Simulation summary

According to GGA-PBEsol, Cd₁₂S₉Te₂Se (#157) has a V/N of 26.5 Å^3/atom.
According to r2SCAN meta-GGA, vacancy-ordered double perovskite Rb2WCl6 (Fm-3m) has a V/N of 27.4 Å^3/atom. When Rb2WCl6 (Fm-3m) is measured, the volume is 27.42 Å³/atom (293 K, diffraction).
According to SevenNet-0 (machine-learned potential), LaSbTe (#129) has a V/N of 31.6 Å^3/atom.
At the GGA-PBE level, HfZrGe₂Si₂N₈ (#6) shows a V/N of 13.4 Å^3/atom.
At the PBE+D3(BJ) level, AlGa₂N₃ (#36) shows a V/N of 11.4 Å^3/atom.
According to GGA-PBE, B2 CoFe (Pm-3m) has a V/N of 11.6 Å^3/atom. In the lab, it shows a volume of 11.66 Å³/atom (diffraction).
At the BLYP+D3 level, CsRbMg₂Br₃I₃ (#187) shows a V/N of 38.5 Å^3/atom.
At the GGA-PBEsol level, Ga4C3 (R-3m) shows a V/N of 12.3 Å^3/atom.
According to GGA-PBEsol, GeSiN₂O (#9) has a V/N of 12.9 Å^3/atom.
At the GGA-PBEsol level, RuNbO₄ (#65) shows a V/N of 11.0 Å^3/atom.
At the rigid-ion Morse (force field) level, ZnGeO₃ (#12) shows a V/N of 10.6 Å^3/atom.
At the RPBE level, Cd₂MgZnTe₄ (#111) shows a V/N of 35.9 Å^3/atom.
At the AM05 level, VMoH (#8) shows a V/N of 10.3 Å^3/atom.
According to SevenNet-l3i5 (machine-learned potential), L12 TiCo₃ (#221) has a V/N of 11.7 Å^3/atom. When TiCo3 (Pm-3m) is measured, the volume is 11.80 Å³/atom (diffraction).
According to MACE-MPA-0 (machine-learned potential), Cs₂Pb₂Cl₃Br₃ (#47) has a V/N of 40.7 Å^3/atom.
According to MACE-MPA-0 (machine-learned potential), HgAs₂O₆ (#162) has a V/N of 12.1 Å^3/atom. In the lab, it shows a volume of 11.28 Å³/atom (293 K, diffraction).
At the optB88-vdW level, Ag₂CdHgAs₂S₆ (#1) shows a V/N of 22.8 Å^3/atom.
At the PET-OMat-S (machine-learned potential) level, Cd₂PbHg₃S₃Se₃ (#157) shows a V/N of 30.0 Å^3/atom.
At the r2SCAN meta-GGA level, ordered AlAs₀.₇₅Sb₀.₂₅ (#8) shows a V/N of 24.4 Å^3/atom.
At the GGA-PBEsol level, C54 TiSi₂ (#70) shows a V/N of 13.8 Å^3/atom. In experiments on TiSi2 (Fddd), the volume is 14.14 Å³/atom (diffraction).
According to PET-OMat-S (machine-learned potential), theta-Al₂O₃ has a V/N of 9.6 Å^3/atom. In experiments on it, the volume is 9.37 Å³/atom (diffraction).
According to rev-vdW-DF2, NbMoS₄ (#51) has a V/N of 18.8 Å^3/atom.
According to MACE-MPA-0 (machine-learned potential), MoP (P-6m2) has a V/N of 14.2 Å^3/atom. Experimentally, it has a volume of 14.35 Å³/atom (diffraction).
At the PET-MAD-S 1.6+D3(BJ) (machine-learned potential) level, PbZnSeTe (#160) shows a V/N of 31.8 Å^3/atom.
According to PBE+D3, Cs3RbCl2Br2 (I4/mmm) has a V/N of 47.1 Å^3/atom.
According to GGA-PBEsol, AgMgZn (#63) has a V/N of 17.4 Å^3/atom.
At the GGA-PBE level, ordered CdSe₀.₈Te₀.₂ (#119) shows a V/N of 31.0 Å^3/atom.
According to GGA-PBE, Ba₃SrMn₄O₁₂ (#164) (remark: not the ground state) has a V/N of 12.9 Å^3/atom.
According to GGA-PBE, zinc-blende ZnSe has a V/N of 23.5 Å^3/atom. When it is measured, the volume is 22.55 Å³/atom (diffraction).
According to RPBE, Ga₃P₂Sb (#44) has a V/N of 24.7 Å^3/atom.
At the PBE+D3(BJ) level, P-AuBr shows a V/N of 27.2 Å^3/atom. In the lab, AuBr (P42/ncm) shows a volume of 28.02 Å³/atom (diffraction).
According to SevenNet-l3i5 (machine-learned potential), TiVO₄ (#65) has a V/N of 10.5 Å^3/atom.